{"compound": "tetragonal LaOBr", "space_group": "I4/mmm, #139", "method": "DFT-r2SCAN", "ΔH_f [eV atom⁻¹]": -3.27}
{"compound": "trigonal MoRe₂C", "space_group": "P3̄m1, #164", "method": "revTPSS", "ΔH_f [eV atom⁻¹]": -0.02}
{"compound": "monoclinic RbCuGaAlS₄", "space_group": "C2/c, #15", "method": "DFT-r2SCAN", "theoretical E_g [eV]": 2.06}
{"compound": "trigonal Rb₂GdScO₄", "space_group": "P3̄1m, #162", "method": "r2SCAN+rVV10", "ρ [g cm⁻³]": 5.70, "energy relative to competing phases [meV/atom]": 21, "cohesive energy (E_coh) [eV atom⁻¹]": 5.64}
{"compound": "KNd2CuS4", "space_group": "Cmcm", "method": "DFT-HSE06", "remark": "4f levels left out", "theoretical direct gap E_g^dir [eV]": 1.90}
{"compound": "tetragonal LiAl₃", "space_group": "I4/mmm, #139", "method": "DFT-r2SCAN", "bulk modulus B [GPa]": 68}
{"compound": "Ca3TbAu2As4", "space_group": "R-3m", "system": "(10-17) surface", "method": "DFT-r2SCAN", "electron work function [eV]": 4.08}
{"compound": "trigonal LiReO₄", "space_group": "P3₁21, #152", "method": "DFT-r2SCAN", "bulk modulus B [GPa]": 6}
{"compound": "trigonal MnFe₃SiTe₂Cl₂", "space_group": "P3m1, #156", "system": "elements: metals", "method": "DFT-r2SCAN", "energy cost of the most favourable interchange of two atoms of different species [eV]": 1.19}
{"compound": "hexagonal BeSe", "space_group": "P6₃mc, #186", "system": "(101̄0) surface", "method": "r2SCAN+rVV10", "γ_surf [J m⁻²]": 0.66}
{"compound": "Nb5Ga2Al15", "space_group": "Cmmm", "system": "(010) surface, slab: large", "method": "RPBE", "adsorption energy of atomic hydrogen at the GGA-RPBE level [eV]": -0.11, "adsorption energy of atomic nitrogen at the GGA-RPBE level [eV]": -1.18, "difference in energy of adsorption (H minus N) at the GGA-RPBE level [eV]": 1.07}
{"compound": "wolframite-type GaTaO₄", "space_group": "P2/c, #13", "system": "neutral V_Ta", "method": "DFT-r2SCAN", "change in total cell magnetization due to one vacancy [Bohr magnetons]": 1}
{"compound": "Sc4TeSe4", "space_group": "I4/m", "method": "DFT-r2SCAN", "bulk modulus B [GPa]": 67}
{"compound": "orthorhombic CaY₃MgInSe₈", "space_group": "Pmn2₁, #31", "system": "(0 2 1) surface", "method": "r2SCAN+rVV10", "γ_surf [J m⁻²]": 0.68}
{"compound": "monoclinic CuReO₄", "space_group": "P2/c, #13", "method": "DFT-r2SCAN", "bulk modulus B [GPa]": 104, "experiment": "CuReO4 (I41cd): bulk modulus = 26 GPa (295 K, synchrotron X-ray diffraction in a diamond anvil cell with helium)"}
{"compound": "ilmenite NiTiO₃", "system": "(101̄4) surface, on: cation", "method": "DFT-r2SCAN", "CO adsorption energy (ΔE_ads) at a cationic metal or metalloid center [eV]": -0.82}